DFT results

With PET-OMat-S (machine-learned potential), we obtain for WTi2SiO8 [Pm] (remark: without LO-TO splitting) a highest zone-center phonon frequency of 823 cm-1.
Calculations on 2H-SiC [P63mc] with PET-OMat-S (machine-learned potential) (remark: without LO-TO splitting) yield a highest zone-center phonon frequency of 810 cm-1. When SiC (3-layer polytype, F-43m) is measured, the highest zone-centre phonon is 795 cm⁻¹ (Raman).
Calculations on Ga3AlAs4 [P3m1] with GFN1-xTB (tight binding) (remark: without LO-TO splitting) yield a highest zone-center phonon frequency of 329 cm-1.
Calculations on HfSSe [P3m1] (under biaxial strain of +2% in the (0001) plane) with PET-OMAD-S+D3(BJ) (machine-learned potential) (remark: without LO-TO splitting) yield a highest zone-center phonon frequency of 294 cm-1.
With SevenNet-l3i5 (machine-learned potential), we obtain for Pd2PtNi5 [P4/mmm] (remark: without LO-TO splitting) a highest zone-center phonon frequency of 224 cm-1.
Calculations on SnSi2O6 [C2] (-1.5% [100] uniaxial strain) with rigid-ion Morse (force field) (remark: without LO-TO splitting) yield a highest zone-center phonon frequency of 1010 cm-1.
Calculations on Y2InN3 [P-3m1] with DFT (PBEsol) (remark: without LO-TO splitting) yield a highest zone-center phonon frequency of 561 cm-1.
Calculations on L12 PdCu3 [Pm-3m] (-1% biaxial strain in the (111) plane) with PET-OMAD-S (machine-learned potential) (remark: without LO-TO splitting) yield a highest zone-center phonon frequency of 254 cm-1.